compound & symmetry & case & theory & remark & result & observed \\
\hline
low cristobalite (SiO2) & - & - & DFT (PBE) & - & ΔEf -2.73 eV/atom & formation enthalpy -908.3 kJ/mol (298 K) \\
Mg2InGa3O8 & R-3m & +1.6% isotropic strain within the (0001) plane & DFT (PBEsol) & - & volume per atom 11.3 A^3/atom & - \\
Mg4TiSnO8 & F-43m & - & rigid-ion Morse (force field) & without LO-TO splitting & highest optical phonon frequency at Γ 848 cm^-1 & - \\
WSSe & P-6m2 & - & DFT (PBE) & - & directionally averaged hole effective mass (harmonic mean) 0.696 mₑ & - \\
ilmenite-type MnTiO3 & - & uniaxially strained by +2% along [0001] & MACE-MPA-0 (machine-learned potential) & - & strain energy 2.722 meV per atom; applied uniaxial stress (σ > 0 for tension) 3.836 GPa & - \\
VTaC2 & R-3m & +0.75% uniaxial strain along [0001] & TPSS & - & theoretical E_gap 0.00 eV & - \\
BaPbF4 & P4/nmm & - & PET-MAD-S 1.6+D3(BJ) (machine-learned potential) & - & K0 30 GPa & - \\
Rb2Sn2Cl3I3 & Pmmm & at a pressure of 0.5 GPa & hybrid DFT (HSE06) & - & theoretical E_gap 0.58 eV & - \\
rutile CoF2 & - & shear strain of +6.75% between the [100] and [001] directions & WC & - & net magnetization 1.00 μB/atom & - \\
ordered Sn0.625Ge0.375O & P4mm & P4mm atomic arrangement with 50% mixed pairs & optB86b-vdW & - & directionally averaged hole effective mass (harmonic mean) 2.572 mₑ & - \\
M'-YTaO4 & P2/c & -0.75% biaxial strain in the (001) plane & DFT (PBEsol) & - & conduction-band effective mass 1.70 mₑ & - \\
LaAl2Pb2 & P-3m1 & - & DFT (PBE) & - & theoretical E_gap 0.00 eV & - \\
Ga2NP & P3m1 & - & DFT-LDA & - & ΔEf -0.41 eV/atom & - \\
Sn3Sb2Te6 & C2/m & +1% isotropic strain within the (010) plane & DFT (PBEsol) & - & cell parameter a 13.85 Å; b-axis length 6.162 Å; c 8.714 Å; ρ 6.395 g cm⁻³; avg. NN distance rNN 3.052 Å; smallest first-neighbour distance of tellurium 3.015 Å & - \\
SiC3 & R3m & +1.5% isotropic strain within the (0001) plane & DFT (PBEsol) & - & strain perpendicular to the (0001) plane -0.307 % & - \\
Mo2CSi & R-3m & - & DFT (r2SCAN) & - & cell parameter a 3.023 Å; c 19.52 Å; ρ 7.482 g cm⁻³; avg. NN distance rNN 2.257 Å & - \\
Li3Ag3Sn2 & Pmm2 & - & DFT (PBEsol) & - & lowest optical phonon frequency at Γ (imaginary shown as negative) 75.87 cm^-1 & - \\
m-LaNbO4 & - & -0.5% isotropic strain within the (010) plane & DFT (PBEsol) & - & strain energy 0.615 meV per atom; average in-plane normal stress (+ tensile, − compressive) -1.357 GPa & - \\
Pb2ZrSnO6 & Pmm2 & - & DFT (PBE) & - & theoretical lowest direct band-gap energy E_dir 2.676 eV & - \\
MnCoB4 & Pmm2 & - & DFT (PBEsol) & - & cell parameter a 2.809 Å; b-axis length 4.337 Å; c 3.743 Å; ρ 5.721 g cm⁻³; avg. NN distance rNN 1.877 Å; smallest first-neighbour distance of manganese 2.037 Å & - \\
WMo6 & R-3 & - & MACE-MPA-0 (machine-learned potential) & - & volume per atom 15.7 A^3/atom & - \\
LiAg7 & Fm-3m & - & DFT-LDA & doubtful: the k-mesh, or the interpolation on it, may be too coarse & near-Fermi-level density of states (DOS, window half-width ≈ 0.2 eV) 0.291 states/eV per atom & - \\
TiSiO4 & F-43m & - & DFT (PBEsol) & doubtful & directionally averaged hole effective mass (harmonic mean) 1.637 mₑ & - \\
Mg2CdZnS4 & I-42m & +2.4% isotropic strain within the (001) plane & DFT (PBE) & - & volume per atom 23.3 A^3/atom & - \\
SiWO5 & I4mm & at 10 GPa & DFT (PBEsol) & - & ΔV/V -5.806 % & - \\
Ta2Mo2O11 & R-3m & - & PBE+D3(BJ) & - & cell parameter a 5.677 Å; c 25.28 Å; ρ 5.152 g cm⁻³; avg. NN distance rNN 1.814 Å; smallest first-neighbour distance of tantalum 1.920 Å; d_max from Ta to its first coordination shell 2.050 Å & a = 5.625, c = 25.151 Å (296 K, powder X-ray diffraction) \\
Si2CGe & R3m & +4.5% isotropic strain within the (0001) plane & DFT (PBE) & - & strain perpendicular to the (0001) plane -1.430 % & - \\
CaSn2CdO4 & Pm & at a pressure of 1.5 GPa & DFT-LDA & - & d_max from O to its first coordination shell 2.800 Å; ΔV/V -2.697 % & - \\
SiHfCN & P4/mmm & - & RPBE & - & near-Fermi-level density of states (DOS, window half-width ≈ 0.2 eV) 0.288 states/eV per atom; average vF 7.795 10⁵ m/s & - \\
Mn3Pd3AsP2 & P-62m & - & DFT (PBE) & - & volume per atom 15.0 A^3/atom & - \\
GeHfCSn & R3m & - & PET-OMAD-S (machine-learned potential) & - & elastic stiffness c44 32.85 GPa & - \\
ordered In0.25Ga0.75Te & P3m1 & - & DFT-LDA & - & volume per atom 30.4 A^3/atom & - \\